First-principles data

We ran GFN1-xTB (tight binding) on NiCo3Si8 [C2/m] (+1% [010] uniaxial strain) and found that its total energy per atom referenced to zero strain is 0.539 meV atom⁻¹ and its σ (uniaxial, tension positive) is 1.220 GPa. When CoRu2Ni [P-6m2] is calculated with DFT-PBEsol, the calculated bandgap energy is 0.00 eV. When Ti3NbO8 [Pmm2] is calculated with MACE-MPA-0 (machine-learned potential), the bulk modulus is 98 GPa. We ran DFT-PBEsol on AuMnSi [F-43m] and found that its magnetic moment per atom is 1.33 μB/atom. When tantala (Ta2O5) [Cmmm] (+1.6% [010] uniaxial strain) is calculated with DFT-PBEsol, the total energy per atom referenced to zero strain is 2.815 meV atom⁻¹ and the σ (uniaxial, tension positive) is 4.178 GPa. We ran DFT-PBEsol on MnTe [P63/mmc] and found that its avg. Fermi velocity v_F is 3.315 10⁵ m/s and its maximum local spin moment is 3.743 μB. When MnTe (P63/mmc) is measured, the ordered moment is 4.8 μB (hexagonal NiAs type, for Mn, neutron diffraction). We ran PET-OMat-S (machine-learned potential) on SnHfSr2O6 [P4/mmm] (pressure: 5 GPa) and found that its volume is 13.6 Å³/atom. We ran MACE-MPA-0+D3(BJ) (machine-learned potential) on SnZrHf2S8 [P2/m] (ε_biax = +1.2% in the (001) plane) and found that its total energy per atom referenced to zero strain is 3.330 meV atom⁻¹ and its mean in-plane stress σ_∥ (positive = tensile) is 1.962 GPa.